{"formula": "Sc2Au3Ga5", "sg": "#36", "xc": "phonons alone in PBEsol, at 300 K", "mean free path of electrons at 300 K [nm]": 7.8}
{"formula": "Al2Ge2O7", "sg": "P2/m", "xc": "r2SCAN meta-GGA", "electronic permittivity by r2SCAN": 3.41}
{"formula": "Y4Pd3Al", "sg": "#25", "xc": "r2SCAN meta-GGA", "energy of formation [eV/atom]": -0.80}
{"formula": "D019 Ti3In", "sg": "P63/mmc", "xc": "GGA-PBEsol", "bulk modulus [GPa]": 118}
{"formula": "K2ZnTe2", "sg": "#72", "xc": "r²SCAN+rVV10 with the gap of HSE06, with independent particles", "film's extinction coefficient k at 248 nm": 1.40, "film's refractive index n at 248 nm": 3.15}
{"formula": "rubidium disilicate", "sg": "#148", "xc": "r2SCAN meta-GGA", "net moment [μB/atom]": 0.00}
{"formula": "Tl2MgNiAl10F36", "sg": "#2", "xc": "r2SCAN meta-GGA", "density [g/cm³]": 3.92, "energy above competing phases [meV/atom]": 11, "cohesive energy [eV/atom]": 5.18}
{"formula": "BaBiSe3", "sg": "#19", "xc": "r²SCANh", "calculated band gap [eV]": 1.45, "lab value": "band gap 0.9 eV (orthorhombic BaBiSe3 type, powder, 300 K, diffuse reflectance)"}
{"formula": "Ca3AlSb3", "sg": "#62", "xc": "r²SCAN+rVV10", "lattice thermal conductivity along a at 300 K by the Boltzmann equation in r2SCAN [W/(m K)]": 1.76, "lattice thermal conductivity along b at 300 K by the Boltzmann equation in r2SCAN [W/(m K)]": 2.79, "lattice thermal conductivity along c at 300 K by the Boltzmann equation in r2SCAN [W/(m K)]": 1.17, "free path beyond which half of the heat is carried at 300 K by the Boltzmann equation in r2SCAN [nm]": 28.9, "mean lattice thermal conductivity with one isotope of each element at 300 K by the Boltzmann equation in r2SCAN [W/(m K)]": 1.92, "share of the heat-carrying phonons' scattering that is by four-phonon collisions at 300 K by the Boltzmann equation in r2SCAN [%]": 5.2}
{"formula": "IrSn2", "sg": "Fm-3m", "xc": "r2SCAN meta-GGA", "net moment [μB/atom]": 0.00}
{"formula": "V2RuSi", "sg": "Pma2", "case": "spin-orbit: if heavy", "xc": "r2SCAN meta-GGA", "logarithmic mean energy of the phonons that couple [meV]": 26.9, "London penetration depth without defects in r2SCAN, with any correction for spin-orbit coupling [nm]": 55, "coherence length without defects in r2SCAN, with any correction for spin-orbit coupling [nm]": 448, "product of λ and the phonons' mean square energy in r2SCAN, with any correction for spin-orbit coupling [meV²]": 369}
{"formula": "NaYZn2Te4", "sg": "#164", "case": "(01-12) surface plane", "xc": "r²SCAN+rVV10", "ionization energy [eV]": 5.10}